Ir3Pt (space group Pm-3m), using the Ni3Pt cell parameters by DFT-PBEsol → bulk modulus 896 GPa
fcc magnesium by PET-MAD-S 1.6 (machine-learned potential) → bulk modulus 38 GPa [lab value: Mg (P63/mmc): bulk modulus 34 GPa (polycrystal, 293 K)]
In2GaAs3 (space group Cm) by DFT-PBE → bulk modulus 51 GPa
ilmenite-type magnesium metasilicate by rigid-ion Morse (force field) → bulk modulus 190 GPa [lab value: bulk modulus 212 GPa (ilmenite, Brillouin scattering)]
Y2Sc2InN5 (space group I4/mmm) by PET-OMAD-S (machine-learned potential) → bulk modulus 175 GPa
In6Se7 (space group P2_1/m) by PET-MAD-S 1.6 (machine-learned potential) → bulk modulus 39 GPa
Ni3AgN (space group Pm-3m) by PET-OMat-S (machine-learned potential) → bulk modulus 186 GPa
InAl2As3 (space group P3m1) by DFT-PBEsol → bulk modulus 66 GPa
CoPtNi2Si4 (space group Pm) by PET-OMat-S (machine-learned potential) → bulk modulus 174 GPa
CdBe4S5 (space group R3m) by PET-OMAD-S (machine-learned potential) → bulk modulus 82 GPa
PtNiSi4 (space group R-3m) by PET-OMat-S (machine-learned potential) → bulk modulus 136 GPa
ordered CuIn0.5Al0.5O2 (space group Imm2) by SevenNet-l3i5+D3(BJ) (machine-learned potential) → bulk modulus 158 GPa